DFT results

[GGA-PBEsol] FeGa (Cmcm) (remark: not the ground state): volume = 12.5 Å³/atom [experimental value: FeGa (R-3m): volume = 13.33 Å³/atom (diffraction)]
[GGA-PBEsol] Hf2V2CN3 (Cmmm): volume = 10.3 Å³/atom
[PET-OMAD-S+D3(BJ) (machine-learned potential)] S (C2221): volume = 21.4 Å³/atom [experimental value: S (Fddd): volume = 25.76 Å³/atom (298 K, diffraction)]
[r2SCAN+SOC] Sc2TeSe3 (P1, no. 1), -4.5% biaxial strain parallel to (010): volume = 24.8 Å³/atom
[PET-MAD-S 1.6 (machine-learned potential)] In2CdSiN4 (I-42m, no. 121), 10 GPa: volume = 12.9 Å³/atom
[GGA-PBEsol] SiGe (P3m1, no. 156), 3 GPa: volume = 20.5 Å³/atom
[HSE] Rb3As (Fm-3m): volume = 38.7 Å³/atom
[TM] Cu2Ni3Ba (P6/mmm, no. 191): volume = 14.9 Å³/atom
[GGA-PBEsol] Al2BAs3 (I-4m2, no. 119), -1.5% biaxial strain parallel to (001): volume = 19.3 Å³/atom
[BEEF-vdW] ZnCd3Te4 (Cm, no. 8): volume = 35.5 Å³/atom
[HSE] GaSc2P (Cmcm, no. 63), -1% biaxial strain parallel to (001): volume = 19.2 Å³/atom
[HSEsol] Mg2Hg2Se3Te (P3m1), +2% biaxial strain in the (0001) plane: volume = 29.4 Å³/atom
[vdW-DF2] SrNi3Si2 (P6/mmm): volume = 16.3 Å³/atom
[r2SCAN+D3(BJ)] PtSnS4 (C2/m): volume = 20.8 Å³/atom
[GGA-PBEsol] Cu3Ni2Zr (P6/mmm, no. 191): volume = 12.9 Å³/atom
[GGA-PBEsol] PtTa2 (I4/mmm, no. 139): volume = 16.6 Å³/atom